Simulation summary

Within HSE06 hybrid DFT, InAl3AsBi3(010) (space group No. 8) (8.9 Å thick) is found to have a calculated electronic band gap of 1.09 eV.
Within DFT-LDA, Zn2SnSiO6 (space group No. 146) is found to have a calculated electronic band gap of 2.32 eV.
ordered In0.5Ga0.5N (space group No. 156) was studied in HSE06@PBE, where its calculated electronic band gap equals 1.37 eV. In experiments on In0.5Ga0.5N (alloy, wurtzite, P63mc), the band gap is 1.75 eV (film, 295 K, optical absorption).
A 2D form of TaIrS4 (space group No. 31) (layer number N = 1) was studied in PBE0@PBE, where its calculated electronic band gap equals 1.97 eV.
Within DFT (PBEsol), ordered Zr0.5Ti0.5Cu(110) (space group No. 123) (8.9 Å thick) is found to have a calculated electronic band gap of 0.00 eV.
Within DFT (PBE), InGaTe5(100) (space group No. 82) (4.0 Å thick) (remark: doubtful: the gap is so narrow that the bands may be crossed or inverted) is found to have a calculated electronic band gap of 0.02 eV.
Within HSE03, a 2D form of Tl2O (space group No. 166) (4-layer stack) is found to have a calculated electronic band gap of 1.09 eV.
Within vdW-DF, Na3Ag2F5 (space group No. 71) is found to have a calculated electronic band gap of 1.33 eV.